First-principles data

| Formula | Space group | Theory | Remark | Result | experiment |
|---|---|---|---|---|---|
| DyFeO3 | Pnma | r²SCAN+D3 | in its own antiferromagnetic order; 4f moments left out | total magnetic moment per atom 0.0 Bohr magnetons per atom | - |
| indium niobium oxide (InNbO4) | #13 | MS2 | - | calculated minimum direct energy gap 3.60 eV | - |
| wüstite (FeO) | - | RPBE | in its own antiferromagnetic order | total magnetic moment per atom 0.0 Bohr magnetons per atom | - |
| monoclinic WO2 | - | MS2 | - | a-axis length 5.565 Å; lattice parameter b 4.905 Å; length of lattice vector c 5.662 Å; β 120.97 ° | a = 5.575, b = 4.9, c = 5.663 Å (polycrystal, powder X-ray diffraction, on the paper's own axes) |